First-principles data

USbTe (I4/mmm) by GGA-PBEsol => elastic constant C13 40.87 GPa, elastic constant C33 112.2 GPa, elastic constant C44 35.65 GPa, largest spin moment on one atom 2.240 μB, Poisson's ratio (Hill average) 0.276, longitudinal speed of sound in a polycrystal 3.521 km/s [expt.: USbTe (tetragonal P4/nmm): ordered moment = 1.93 μB (single crystal, for U, magnetization)]
UAg$_{2}$O$_{4}$ (I4/mmm) by rVV10+U => elastic constant C13 71.70 GPa, elastic constant C33 162.8 GPa, elastic constant C44 1.94 GPa, Poisson's ratio (Hill average) 0.431